Calculated properties

In experiments on undoped Ga2PAs (alloy, F-43m), the band gap is 2.0 eV (300 K). Calculations on Al substituting for Ga (next to 3 As and 1 P) in CuPt-ordered Ga2PAs (space group R3m) (1 in 14) with HSE06@PBE yield a theoretical largest gap near E_F of 1.537 eV and a theoretical E_gap (HOMO-LUMO) of 1.537 eV.
Calculations on Al6WO12 (space group R-3) with MACE-MPA-0 (machine-learned potential) yield a cell volume per atom of 9.3 Å3/atom.
Calculations on a (101) slab of cooperite (platinum(II) sulfide) (d_slab = 9.2 Å) with PET-MAD-S 1.6 (machine-learned potential) yield a surface energy per unit area of 1.09 J/m².
With r²SCAN, we obtain for a neutral Cu interstitial in In2AsSb (space group P3m1) (36-atom cell, from the pure elements) (remark: doubtful) a ΔE_f of 1.31 eV.
Calculations on trigonal In2GaP2Bi (space group P3m1, no. 156) with r²SCAN yield a DOS within ~0.4 eV of E_F of 0.038 states/eV per atom.
With PET-OMAD-S (machine-learned potential), we obtain for orthorhombic GaAl2NAs2 (space group Imm2, no. 44) an enthalpy of formation of -0.46 eV/atom.
With LDA, we obtain for a (100)-oriented tetragonal In3P2Sb surface (space group I-4m2, no. 119) (d_slab = 6.5 Å) (remark: doubtful: it includes the strain energy of another functional's geometry) a surface energy per unit area of 0.69 J/m².
Calculations on In3AlAs2PSb (space group Amm2) with PBE yield an enthalpy of mixing ΔH_mix from the Amm2 end members In3AlP3Sb and In3AlAs3Sb of 2.547 meV atom⁻¹.
Calculations on trigonal ScGe2SbS5 (space group P3m1, no. 156) with rVV10 yield a cell volume per atom of 22.2 Å3/atom.
With vdW-DF, we obtain for the (11-20) surface of B2NP (space group R3m) (5.8 Å film) (remark: doubtful: it includes the strain energy of another functional's geometry) a surface energy per unit area of -0.10 J/m².
Calculations on monoclinic Mo2Pt4NiSi5 (space group Pm, no. 6) with PBEsol yield a cell volume per atom of 14.4 Å3/atom.
With SevenNet-l3i5+D3(BJ) (machine-learned potential), we obtain for monoclinic Sn2PtS4Se2 (space group C2/m, no. 12) a lowest Γ-point phonon frequency excluding acoustic modes (imaginary reported as negative) of 49.18 cm^-1.
Calculations on a (110)-oriented monoclinic Ga4GeS8 surface (space group C2/m, no. 12) (d_slab = 7.0 Å) with HSEsol (remark: doubtful: the cells may differ in a second way, such as a distortion that only some of them made, so their differences needn't come from the stated change) yield a theoretical minimum direct band gap of 3.024 eV.
Calculations on trigonal In3GaTe2Se2 (space group P3m1, no. 156) with HSE06@PBE yield a theoretical largest gap near E_F of 0.681 eV and a theoretical E_gap (HOMO-LUMO) of 0.681 eV.
Calculations on monoclinic Hf5C2N3 (space group C2/m, no. 12) with PBE yield a DOS within ~0.4 eV of E_F of 0.240 states/eV per atom.
Calculations on a (010) slab of orthorhombic CdSb (cadmium antimonide) (space group Pbca, no. 61) (d_slab = 4.1 Å) with LDA yield a valence band maximum below the vacuum level of 4.70 eV.
Calculations on monoclinic YScTaNbO8 (space group P2, no. 3) with PBEsol (remark: doubtful) yield a hole effective mass (harmonic mean over directions) of 1.926 m_0.
With MACE-MPA-0 (machine-learned potential), we obtain for a neutral Pb-on-Au antisite in Au2Pb (space group I41/amd) (under -0.8% of biaxial strain in the (001) plane, 24-atom cell, Pb-rich) a ΔE_f of 0.24 eV.
With PBE, we obtain for a B atom occupying a C lattice site (B_{C}) in tetragonal Si3C (space group P-4m2, no. 115) (1 out of 8) a substitution energy E_sub of -0.54 eV.
With PBEsol, we obtain for a Pb atom occupying a Ga lattice site (Pb_{Ga}) in WZ gallium arsenide (1 out of 24) (remark: doubtful) a substitution energy E_sub of 1.65 eV.
Calculations on a neutral vacancy on the La sublattice (V_{La}) in anti-ThCr2Si2-type La2BiO2 (25-atom supercell, referenced to the pure elements) with r²SCAN yield a ΔE_f of 7.48 eV.
Calculations on a (110)-cut slab of CoFe (roughly 10 angstroms thick) with PBEsol (remark: doubtful) yield a spin polarisation in the vicinity of the Fermi level of -46.22 %.
Calculations on monoclinic Ta5Nb (space group P2/m, no. 10) with PBEsol yield a cell volume per atom of 17.7 Å3/atom.
With LAK, we obtain for a (001)-oriented monoclinic NaBiO2 surface (space group C2/c, no. 15) (d_slab = 9.6 Å) (remark: doubtful: it includes the strain energy of another functional's geometry) a surface energy per unit area of 0.44 J/m².